Computed values

matlockite-type BaFCl (space group P4/nmm), -0.5% uniaxial strain along [110]
functional: AM05
conduction-band effective mass: 0.55 m0

MoNbS4, 2D slab
functional: PW91
work function φ: 6.07 eV

CGeSn2 (space group P-4m2), at 6 GPa
functional: DFT-r2SCAN
remark: without LO-TO splitting
highest Γ-point phonon frequency: 515 1/cm

Al4Se3S (space group P3m1)
functional: PBEsol+D3
conduction-band effective mass: 0.67 m0

CoFe2Mn (space group P3m1)
functional: DFT-r2SCAN
DOS within ~0.2 eV of EF: 1.259 states/eV per atom
mean magnitude of the group velocity on the Fermi surface: 2.861 10⁵ m/s

W2MoS6O3 (space group Cmmm), at 1 GPa
functional: DFT-PBEsol
a-axis lattice constant: 9.071 Å
unit cell dimension b: 15.72 Å
lattice parameter c: 3.763 Å
ρ: 4.358 g/cc
mean nearest-neighbour (NN) spacing: 2.108 Å
distance from oxygen to the closest atom in its first coordination shell: 1.881 Å

SSeTeZn3 (space group P3m1)
functional: DFT-r2SCAN
formation enthalpy: -0.43 eV atom⁻¹

β-HgS (space group F-43m)
functional: DFT (LDA)
atomic volume: 24.7 Å^3/atom
measured: volume = 25.05 Å³/atom (diffraction)